First-principles data

- ZrTiVN3 [P3m1]: r2SCAN DOS within ~0.4 eV of E_F 0.541 states/eV per atom
- tetragonal Rh3NiZn4 [P4/mmm, No. 123], Ga_Zn defect (14-fold site), 25% Ga-doped: PBEsol DOS within ~0.4 eV of E_F 0.490 states/eV per atom
- (1 0 0)-oriented orthorhombic BeGeN2 surface [Pna21, No. 33], 7.7 Å thin film: HISS calculated band gap 3.23 eV; vs measured: bulk BeGeN2 (Pmc21): band gap 4.9 eV (powder, diffuse reflectance)
- monoclinic Al3N2P [Cm, No. 8], neutral V_N defect (site 1 of 4), simulation box of 36 atoms: r2SCAN+D4 (remark: doubtful) net spin magnetic moment per cell 0.997 Bohr magnetons
- rhombohedral Hf3SSe2Te3 [R3, No. 146], atomically thin sheet, 2-layer stack: PBEsol DOS within ~0.2 eV of E_F 0.228 states/eV per atom
- trigonal barium zinc oxysulfide (BaZnOS) [P3m1, No. 156]: HSE06 calculated widest band gap in the vicinity of the Fermi level 3.534 eV, calculated E_LUMO − E_HOMO 3.534 eV; vs measured: BaZnOS (Cmcm): optical gap 3.9 eV (give or take 0.3, at an unstated temperature, by diffuse-reflectance spectroscopy)
- trigonal SrAlSi2 [P-3m1, No. 164]: r2SCAN E_f -0.37 eV atom⁻¹
- (10-11)-oriented trigonal MgZn2N2 surface [P-3m1, No. 164], 5.1 Å thin film: HSEsol calculated minimum direct band gap 1.217 eV
- FeNi5P [P4/mmm], neutral P-on-Ni antisite (11-fold site), 28-atom cell: PBEsol+DMFT largest screened d-shell local moment in the paramagnetic phase 2.671 Bohr magnetons, largest unscreened (instantaneous) d-shell local moment 2.845 Bohr magnetons
- In8Te2Se3S3, atomically thin sheet: r2SCAN length of lattice vector a 4.060 angstrom, lattice parameter b 14.01 angstrom, z_max − z_min of the atomic positions 5.695 angstrom
- hexagonal molybdenum ditelluride (MoTe2) [P63mc, No. 186], atomically thin sheet, 3-layer stack: rVV10 (remark: doubtful) electron affinity χ 4.02 eV; vs measured: MoTe2 (P63/mmc): electron affinity 4.14 eV (film, 5.6 nm, UPS valence edge combined with the Tauc gap)
- tetragonal Sr2AuAl7 [P4mm, No. 99], neutral Au_i defect, simulation box of 40 atoms: OFR2 DOS within ~0.4 eV of E_F 0.312 states/eV per atom
- BiB2O4F [P32], In substituting for B (next to 1 F and 3 O), 1 in 6: SevenNet-l3i5+D3(BJ) (machine-learned potential) ΔE_sub 3.53 eV
- KVHFCl2 [Pmmm]: r2SCAN DOS within ~0.4 eV of E_F 0.312 states/eV per atom, DOS spin polarization near E_F 100 %, maximum atom-resolved spin moment 1.820 Bohr magnetons
- wurtzite indium bismuthide: r2SCAN length of lattice vector a 4.767 angstrom, lattice parameter c 7.844 angstrom, crystallographic density D_x 6.966 g cm⁻³, average nearest-neighbor distance 2.924 angstrom, separation of the closest pair of atoms 2.924 angstrom
- MnAu2Al [P4/mmm]: HSE06 (remark: not the ground state) DOS within ~0.4 eV of E_F 0.267 states/eV per atom, DOS spin polarization near E_F -20.74 %, maximum atom-resolved spin moment 4.433 Bohr magnetons
- hexagonal HfZrCGe [P-6m2, No. 187], Nb_Zr defect, 1 of 8 replaced: r2SCAN length of lattice vector a 3.304 angstrom, lattice parameter c 13.57 angstrom, average bond length at the dopant site (3 nearest neighbors) 2.239 angstrom, relative change in volume per atom -0.978 %
- UNiSb2 [P4/nmm], (101) surface, 7.7 Å film: MACE-MPA-0 (machine-learned potential) surface energy 0.81 J/m²
- (1 0 0)-oriented orthorhombic Hf2WTiO8 surface [Cmm2, No. 35], 10.0 Å thin film: HSE06 (remark: doubtful) electron affinity χ 4.07 eV
- rhombohedral Co2NiCu [R3m, No. 160]: PBEsol E_f 0.03 eV atom⁻¹
- monoclinic Sc2V3O8 [C2/m, No. 12]: PBEsol average volume per atom 10.7 Å³ per atom
- Ti2C [I41/amd], Sb substituting for Ti, 1 in 16: HSE06 (remark: doubtful: it includes the strain energy of another functional's geometry) ΔE_sub 3.49 eV
- Cs2PdTe2 [Immm], (100) surface, 6.1 Å film: HISS (remark: doubtful: it includes the strain energy of another functional's geometry) surface energy 0.44 J/m²
- tetragonal GeC3 [P-4m2, No. 115]: r2SCAN compression modulus 265 GPa
- monoclinic SrCaPb2Te4 [P2/m, No. 10], Al_Pb defect (site 1 of 2), 1 of 8 replaced: DD-r2SCANH (remark: doubtful: a hybrid seldom loses a moment, so this one has probably kept a false state from its start) calculated widest band gap in the vicinity of the Fermi level 1.041 eV, calculated E_LUMO − E_HOMO 0.000 eV, net spin magnetic moment per cell 0.000 Bohr magnetons, maximum atom-resolved spin moment 0.000 Bohr magnetons
- orthorhombic InAl7As8 [Pmm2, No. 25], neutral V_As defect (site 5 of 6), 32-atom simulation cell, with respect to the elemental phases: r2SCAN+rVV10 defect formation enthalpy ΔH_f 4.64 eV
- (1 1 0)-oriented full-Heusler ScAu2Al surface, 4.6 Å thin film: r2SCAN+D3(BJ) surface energy 1.45 J/m²
- tetragonal Nb2CrMn [P4/mmm, No. 123], neutral Cr_Nb defect, simulation box of 32 atoms: LDA DOS within ~0.4 eV of E_F 0.751 states/eV per atom
- orthorhombic Fe3PtPdNi7 [Pmm2, No. 25], neutral Pd_Fe defect (next to 10 Ni and 2 Pt), simulation box of 48 atoms: r2SCAN mean radial shift ⟨Δr⟩ of the defect's first neighbours (negative if inward) 0.053 angstrom, max. displacement of host atoms 0.073 angstrom
- beta-Li3TaO4 [C2/c], Co substituting for Li (site 3 of 3), 1 in 12: WC (remark: doubtful) calculated widest band gap in the vicinity of the Fermi level 1.487 eV; vs measured: undoped Li3TaO4 (C2/c): smallest direct gap 4.85 eV (diffuse reflectance)
- tetragonal CdHg2SeTe2 [I-4m2, No. 119], neutral V_Te defect, 30-atom simulation cell, with respect to the elemental phases: PBEsol defect formation enthalpy ΔH_f 1.69 eV
- orthorhombic Y2Pd5Cu5 [Pmmm, No. 47], Zr_Y defect (18-fold site), 1 of 4 replaced: r2SCAN length of lattice vector a 4.328 angstrom, lattice parameter b 4.962 angstrom, lattice parameter c 8.851 angstrom, average bond length at the dopant site (18 nearest neighbors) 3.194 angstrom, relative change in volume per atom -1.268 %